DFT results

Compound & Space group & System & Theory & Atomic volume [A^3/atom] & experiment \\
\hline
magnesium zinc indium fluoride (MgZnIn2F6) & No. 225 & - & PET-MAD-S 1.6 (machine-learned potential) & 13.8 & - \\
Ag-Cu compound AgCu8 & No. 139 & under biaxial strain of +1.6% in the (001) plane & PBEsol & 12.0 & - \\
MgBa2B2O6 & No. 166 & - & PBEsol & 12.2 & volume = 12.38 Å³/atom (diffraction) \\
strontium lanthanum niobium oxide (SrLaNb2O6) & No. 121 & - & r2SCAN+rVV10 & 13.0 & - \\
Ba3TaNbO8 & R3m & - & r2SCAN+D3(BJ)-ATM & 17.3 & - \\
Co-Pd-Pt compound Co2PdPt5 & No. 139 & uniaxially strained by +1.2% along [001] & HISS & 14.7 & - \\
Al-Pt-Pd compound Al2PtPd & No. 123 & - & PBEsol & 14.2 & - \\
indium gallium vanadium arsenide (InGaV2As4) & No. 38 & - & HSE06 & 24.8 & - \\
mercury sulfide & No. 59 & - & r2SCAN & 28.5 & HgS (F-43m): volume = 25.05 Å³/atom (diffraction) \\
cesium magnesium silver sulfide (CsMgAgS2) & No. 67 & - & r2SCAN & 27.7 & - \\
Zn-Al compound Zn7Al & No. 187 & - & PET-MAD-S 1.6 (machine-learned potential) & 15.2 & - \\
Sc-Co compound Sc2Co & No. 140 & - & HSE06 & 18.5 & volume = 19.04 Å³/atom (diffraction) \\